DFT results

1. alpha-Fe2O3: PBEsol+SOC density of electronic states g(E) within roughly 0.2 eV on either side of the Fermi level 1.267 states/eV per atom, maximum site-projected spin moment 3.229 Bohr magnetons, max. abs. orbital moment on a single atom 0.074 Bohr magnetons; vs expt.: ordered moment 4.9 μB (α, for Fe, 4.2 K)
2. Hf2Al (Cmcm): PBEsol (remark: without LO-TO splitting) maximum zone-center phonon frequency (no LO-TO splitting) 281 cm^-1
3. H2O6P2Zr (P-3m1), +1.6% biaxial strain in the (0001) plane, other dimensions held: HLE17 (remark: doubtful) harmonic mean of the directional hole effective masses 2.540 m₀
4. magnesium cadmium telluride (MgCdTe2) (Amm2), +3% uniaxial strain along [010], other dimensions held: SOGGA median photon energy of the optical transitions 4.411 eV, strain energy per atom 2.509 meV atom⁻¹, stress along the uniaxial loading direction (positive for tension) 0.898 GPa
5. Mg8SeTe7 (Fmm2): PBEsol volume per atom 32.4 Å^3/atom
6. intermetallic BaAg2Pd (Cmcm): TPSS density of electronic states g(E) within roughly 0.2 eV on either side of the Fermi level 0.381 states/eV per atom
7. BaO6SnTiZr (P4mm), -1.5% biaxial strain in the (001) plane: PBEsol volume per atom 13.7 Å^3/atom
8. Zr3CrIn2C2 (P3m1): AM05 density of electronic states g(E) within roughly 0.2 eV on either side of the Fermi level 0.400 states/eV per atom, spin polarization near EF 27.49 %, maximum site-projected spin moment 1.941 Bohr magnetons
9. indium mercury gallium fluoride (InHgGaF6) (P312): vdW-DF-cx calculated band gap 1.12 eV
10. As6Cu4N12O (I-43m): PBEsol ΔEf 0.55 eV per atom
11. cesium lithium indium chloride (Cs2LiInCl6) (Fm-3m): PET-OMAD-S (machine-learned potential) volume per atom 26.7 Å^3/atom; vs expt.: Cs2LiInCl6 (R-3m): volume 28.02 Å³/atom (diffraction)
12. intermetallic AuAgIn2 (P3m1), at 2 GPa: r2SCAN (V − V0)/V0 -4.680 %
13. intermetallic LaAg2Sn2 (I4/mmm): SG4 volume per atom 23.8 Å^3/atom
14. cadmium lead telluride (Cd3PbTe4) (Pm-3m): SCAN density of electronic states g(E) within roughly 0.2 eV on either side of the Fermi level 0.239 states/eV per atom
15. Ac2Br2SeTe (P-3m1): HSE06 calculated band gap 1.29 eV
16. BaZnInGa2 (Imm2): r2SCAN+SOC density of electronic states g(E) within roughly 0.2 eV on either side of the Fermi level 0.347 states/eV per atom
17. copper titanium oxide (Cu2Ti3O8) (C2/m): r2SCAN magnetic moment per atom 0.15 μ_B/atom
18. neodymium gallium oxide (NdGaO3) (Pm-3m): PBEsol ΔEf -2.61 eV per atom
19. BrF6Na (R-3m): LDA (VWN) (remark: doubtful) electron effective mass 1.82 m₀
20. Mn4P3 (C2/m): PBEsol density of electronic states g(E) within roughly 0.4 eV on either side of the Fermi level 0.920 states/eV per atom, spin polarization near EF -4.31 %, maximum site-projected spin moment 1.970 Bohr magnetons
21. β-FeSi2: HSE06 (remark: doubtful) electron effective mass 2.77 m₀
22. ScInN2 (P3m1), -3.6% uniaxial strain along [0001], other dimensions held: r2SCAN+rVV10 calculated band gap 1.23 eV
23. intermetallic Sc4PdAg3 (P4/mmm): PBEsol incompressibility 99 GPa
24. strontium magnesium telluride (Sr2MgTe3) (P-3m1): WC harmonic mean of the directional hole effective masses 0.311 m₀, arithmetic mean of the Voigt and Reuss shear moduli 23.08 GPa, Young's modulus (Voigt–Reuss–Hill average) 58.44 GPa, elastic constant C11 67.44 GPa, elastic constant C12 25.63 GPa
25. CdHgSeTe (P-4m2): LDA volume per atom 30.1 Å^3/atom
26. TiNi2Si3 (R3m), at 1.5 GPa: r2SCAN volume per atom 13.5 Å^3/atom
27. intermetallic WPd2Ag (P4/mmm), at 16 GPa: TASK density of electronic states g(E) within roughly 0.2 eV on either side of the Fermi level 0.782 states/eV per atom, average Fermi velocity 4.517 10⁵ m/s
28. AlIn2N2P (Imm2): r2SCAN (remark: doubtful) harmonic mean of the directional hole effective masses 0.159 m₀
29. intermetallic CoNi5 (C2/m), +2% biaxial strain in the (001) plane: optB88-vdW density of electronic states g(E) within roughly 0.2 eV on either side of the Fermi level 1.333 states/eV per atom, spin polarization near EF -75.98 %, maximum site-projected spin moment 1.693 Bohr magnetons
30. Sc2ZrTiCo4 (P4/mmm), +2.4% biaxial strain in the (100) plane: PBEsol+DMFT largest long-lived d-shell local moment in the paramagnetic state 0.436 Bohr magnetons, largest instantaneous d-shell magnetic moment 1.628 Bohr magnetons, effective mass enhancement 1.731
31. intermetallic Ti4IrNi3 (R-3m), +1.6% biaxial strain in the (0001) plane, other dimensions held: HSE06 density of electronic states g(E) within roughly 0.2 eV on either side of the Fermi level 0.759 states/eV per atom, strain energy per atom 8.974 meV atom⁻¹, ⟨σ∥⟩ (tension positive) 6.273 GPa
32. intermetallic Pt5Zn3 (Cmmm), +1% uniaxial strain along [001]: r2SCAN first-shell Pt bond distance (max.) 2.840 Å, average transverse strain -0.391 %